How well do first-principles methods describe C23H11F5O2S2 (P-1)?

Volume. Calculations give 10.51 Å³/atom with rVV10. Experiment gives 11.21 Å³/atom (293 K, diffraction).